compound & space group & method & volume [Å³ per atom] & lab value \\
\hline
LaScAl2O6 (lanthanum scandium aluminum oxide) & P-3m1, trigonal & hybrid DFT (HSE06) & 11.8 & - \\
ScTaCoSi2 & C2/m & SevenNet-l3i5 (machine-learned potential) & 15.0 & - \\
C3H5N9 & P-1 & rVV10 & 9.7 & volume = 9.92 Å³/atom (150 K, diffraction) \\
Na4SO5 & I4 & hybrid DFT (HSE06) & 11.8 & - \\